{"formula": "Ni6Si2Y3", "sg": "Im-3m, no. 229", "xc": "GGA-PBE", "average volume per atom [Å³/atom]": 15.3}
{"formula": "Ga3NO3", "sg": "P63/m, no. 176", "case": "-0.5% biaxial strain in the (0001) plane", "xc": "GGA-PBEsol", "a [Å]": 8.200, "length of lattice vector c [Å]": 3.120, "volumetric mass density [g/cm³]": 4.956, "mean nearest-neighbour (NN) spacing [Å]": 1.850, "minimum first-shell distance around Ga [Å]": 1.823, "longest center-to-vertex distance in the Ga coordination polyhedron [Å]": 1.886}
{"formula": "CsCl-type AgLi", "sg": "Pm-3m, no. 221", "case": "+1% uniaxial strain along [110]", "xc": "GGA-PBEsol", "mean density of states in a window of roughly ±0.2 eV centred on EF [states/eV per atom]": 0.294, "E(ε) − E(0) [meV per atom]": 0.267, "uniaxial stress σ (positive in tension) [GPa]": 0.529}
{"formula": "face-centered cubic cobalt", "xc": "r²SCAN", "incompressibility [GPa]": 217, "lab value": "bulk modulus 182 GPa (300 K)"}
{"formula": "Ta2VRu3Si3", "sg": "Amm2", "xc": "optB88-vdW", "magnetic moment [Bohr magnetons per atom]": 0.04}
{"formula": "MnCoTe", "sg": "F-43m", "xc": "GGA-PBE", "mean density of states in a window of roughly ±0.2 eV centred on EF [states/eV per atom]": 0.449, "⟨vF⟩ [10⁵ m/s]": 4.309, "spin polarization near the Fermi level [%]": 99.99, "largest local magnetic moment (spin contribution) [μ_B]": 3.425}
{"formula": "HfMoN2", "sg": "P-6m2", "case": "+2.4% biaxial strain in the (11-20) plane, other dimensions held", "xc": "PET-OMat-S (machine-learned potential)", "E(ε) − E(0) [meV per atom]": 26.59, "average in-plane stress (tensile positive) [GPa]": 15.40}
{"formula": "HfNbO6Sr2", "sg": "P4/mmm, no. 123", "case": "at 3 GPa", "xc": "SevenNet-0 (machine-learned potential)", "average volume per atom [Å³/atom]": 13.7}
{"formula": "Ba2CaO9V3", "sg": "C2/m, no. 12", "xc": "r²SCAN", "magnetic moment [Bohr magnetons per atom]": 0.20}
{"formula": "S4SnZr", "case": "free-standing 2D crystal, -0.5% biaxial strain in its plane", "xc": "GGA-PBE", "remark": "doubtful: the gap is so narrow that the bands may be inverted", "average electron effective mass [m_e]": 0.37}
{"formula": "AlLa2O6Y", "sg": "P-6m2, no. 187", "case": "on the lattice of La2ScAlO6", "xc": "r²SCAN", "mean nearest-neighbour (NN) spacing [Å]": 2.075, "⟨d⟩ from the Y site to its 5 NNs [Å]": 2.165}
{"formula": "F7KNi3", "sg": "Imma, no. 74", "xc": "r²SCAN", "largest local magnetic moment (spin contribution) [μ_B]": 1.770}
{"formula": "ZrSi5N8", "sg": "I-4", "xc": "GLLB-SC", "theoretical bandgap [eV]": 5.34}
{"formula": "HfO8Si3", "sg": "Fmm2, no. 42", "case": "on the lattice of GeSi3O8", "xc": "GGA-PBEsol", "theoretical bandgap [eV]": 4.91}
{"formula": "S4Se3Zn7", "sg": "R3m, no. 160", "case": "R3m order with 14% unlike pairs", "xc": "r²SCAN", "volumetric mass density [g/cm³]": 4.675, "mean nearest-neighbour (NN) spacing [Å]": 2.366, "a [Å]": 3.893, "length of lattice vector c [Å]": 66.79}
{"formula": "Ge3N8Si3", "sg": "Cc, no. 9", "xc": "HSE06@PBE", "theoretical minimum direct band gap [eV]": 4.975}
{"formula": "PbO (lead(II) oxide)", "case": "free-standing 2D crystal", "xc": "LDA", "remark": "doubtful", "E_vac − E_CBM [eV]": 2.49}
{"formula": "CoMn3", "sg": "P4/mmm, no. 123", "xc": "PET-OMat-S (machine-learned potential)", "remark": "without LO-TO splitting", "highest Γ-point phonon frequency [cm-1]": 283}
{"formula": "Au3PdSn", "sg": "P3m1, no. 156", "case": "-1.5% biaxial strain in the (0001) plane", "xc": "r²SCAN", "a [Å]": 4.415, "length of lattice vector c [Å]": 5.767, "volumetric mass density [g/cm³]": 13.92, "mean nearest-neighbour (NN) spacing [Å]": 2.728, "minimum first-shell distance around Sn [Å]": 2.759, "longest center-to-vertex distance in the Sn coordination polyhedron [Å]": 3.276}
{"formula": "MoTe4W", "case": "free-standing 2D crystal, +1.5% biaxial strain in its plane", "xc": "optB88-vdW", "E(ε) − E(0) [meV per atom]": 5.507, "average in-plane stress σ2D (+ tensile, − compressive) [N/m]": 1.527}
{"formula": "GaInN2", "sg": "P-4m2, no. 115", "case": "-1% biaxial strain in the (001) plane", "xc": "HSE06@PBE", "theoretical minimum direct band gap [eV]": 1.160, "lab value": "In0.5Ga0.5N (alloy, wurtzite, P63mc): band gap 1.75 eV (film, 295 K, optical absorption)"}
{"formula": "Ge2HfO8Zr", "sg": "I-4, no. 82", "case": "+2% biaxial strain in the (100) plane", "xc": "MACE-MPA-0 (machine-learned potential)", "average volume per atom [Å³/atom]": 11.0}
{"formula": "BaSb2", "sg": "P21/m", "case": "+3% biaxial strain in the (001) plane", "xc": "r²SCAN", "longest center-to-vertex distance in the Sb coordination polyhedron [Å]": 2.959, "εzz (z normal to the (001) plane) [%]": -3.381}
{"formula": "chalcopyrite ZnSiAs2", "sg": "I-42d", "xc": "GGA-PBEsol", "hole conductivity effective mass (directional harmonic mean) [m_e]": 0.145}
{"formula": "BiGe2Sb3Te8", "sg": "Cm, no. 8", "case": "at 1.5 GPa", "xc": "GGA-PBE", "average volume per atom [Å³/atom]": 29.8}
{"formula": "Fe3Pd4Pt", "sg": "P4/mmm, no. 123", "xc": "EAM (force field)", "remark": "without LO-TO splitting", "highest Γ-point phonon frequency [cm-1]": 240}
{"formula": "pyrochlore La2Ti2O7", "sg": "Fd-3m", "case": "-1% biaxial strain in the (001) plane", "xc": "MACE-MPA-0 (machine-learned potential)", "E(ε) − E(0) [meV per atom]": 2.512, "average in-plane stress (tensile positive) [GPa]": -3.109}
{"formula": "BiCl6Cs2In", "sg": "P4/mmm, no. 123", "xc": "GGA-PBEsol", "volumetric mass density [g/cm³]": 3.938, "mean nearest-neighbour (NN) spacing [Å]": 2.931, "a [Å]": 5.525, "length of lattice vector c [Å]": 11.08, "⟨d⟩ from the In site to its 6 NNs [Å]": 2.786}
{"formula": "Al3As4B", "sg": "Amm2, no. 38", "case": "Imm2 order", "xc": "GGA-PBEsol", "volumetric mass density [g/cm³]": 3.962, "mean nearest-neighbour (NN) spacing [Å]": 2.276, "a [Å]": 3.842, "lattice parameter b [Å]": 7.747, "length of lattice vector c [Å]": 11.02}
{"formula": "CaCu13Gd2Tl2", "sg": "R-3m, no. 166", "xc": "PBE+U", "largest local magnetic moment (spin contribution) [μ_B]": 6.980}
{"formula": "Ba3O9Sn2Zr", "sg": "Cmmm, no. 65", "xc": "GGA-PBE", "ΔHf [eV/atom]": -2.56}
{"formula": "LiMnMo2O8", "sg": "C2/c", "xc": "r²SCAN", "magnetic moment [Bohr magnetons per atom]": 0.33}